DFT results

| crystal | space group | case | theory | remark | result | experiment |
|---|---|---|---|---|---|---|
| TaPt | P4/nmm | - | SCAN | doubtful: it includes the strain energy of another functional's geometry | heat of formation -0.75 eV per atom | - |
| beta-MoB | Cmcm | +3.6% (100) biaxial strain, out-of-plane dimension fixed | HSE | - | mean density of states in a window of roughly ±0.2 eV centred on EF 0.372 states/eV per atom; mean Fermi speed 6.962 10⁵ m/s; energy difference ΔE with respect to the unstrained lattice 61.43 meV atom⁻¹; average in-plane stress (σxx + σyy)/2 (tensile > 0) 24.71 GPa | - |
| ZrNbSiC | P63mc | - | r²SCAN | - | e-ph resistivity at room temperature (I ∥ ab) 34.89 μΩ-cm; phonon contribution to the c-axis resistivity at room temperature 31.65 μΩ-cm; electron-phonon mass enhancement parameter λ 0.683; electronic MFP λe (T = 300 K) 3.881 nm | - |
| altaite (PbTe) | - | uniaxially strained by +3.6% along [111] | SevenNet-0 (machine-learned potential) | - | energy difference ΔE with respect to the unstrained lattice 4.838 meV atom⁻¹; uniaxial stress σ (positive in tension) 1.250 GPa | - |
| CsNaMoCl6 | P312 | - | MVS | - | mean density of states in a window of roughly ±0.2 eV centred on EF 0.828 states/eV per atom; spin polarisation in the vicinity of the Fermi level 100 %; highest spin magnetic moment among all atomic sites 1.790 μ_B | - |
| AuTlI4 | C2/m | - | rVV10 | - | volume per atom 39.8 Å^3/atom | - |
| Ag3CuAl4 | P4/mmm | - | r²SCAN | - | volume per atom 15.7 Å^3/atom | - |
| AlRhF6 | R-3 | - | GGA-PBEsol | without LO-TO splitting | maximum zone-center phonon frequency (no LO-TO splitting) 645 cm-1 | - |
| Sr3PtO4 | I4/mmm | using the Ba3PtO4 cell parameters | SOGGA11 | - | calculated Eg (direct) 2.079 eV | - |
| CuInAl3GaS8 | R3m | - | SevenNet-0 (machine-learned potential) | - | bulk modulus K 82 GPa | - |
| BiSe2 | Ibam | - | HSE | - | calculated band gap Eg 0.00 eV | - |
| NiGe | P4/nmm | biaxial ε∥ = -4.5%, (110) plane | HSE | - | calculated band gap Eg 0.00 eV | - |
| D019 Fe3Sn | P63/mmc | -2.4% biaxial strain in the (0001) plane | SCAN+rVV10 | - | net magnetic moment μ 1.92 Bohr magnetons per atom | Fe3Sn (P63/mmc): net moment 1.7 μB/atom (at 2 K, by SQUID magnetometry, on a single crystal) |
| AlGa2P3Ge3S3 | P31m | - | HSE06+D3(BJ) | - | harmonic average of the effective mass of holes over crystal directions 0.330 m_e; G_Hill 29.20 GPa; Young's modulus E in the Hill approximation 71.37 GPa; maximum phonon frequency at Γ (simulation cell) 448.3 cm-1; mixing enthalpy with respect to P3m1 AlPGeS and P3m1 GaPGeS -2.037 meV atom⁻¹; Hill-averaged Poisson ratio 0.222 | - |
| PSF3 | Pmn21 | 1 GPa | r2SCAN+D3(BJ) | - | calculated band gap Eg 5.17 eV | - |
| Zr3Au2Ga | P4/mmm | - | HSE03+SOC | - | volume per atom 19.1 Å^3/atom | - |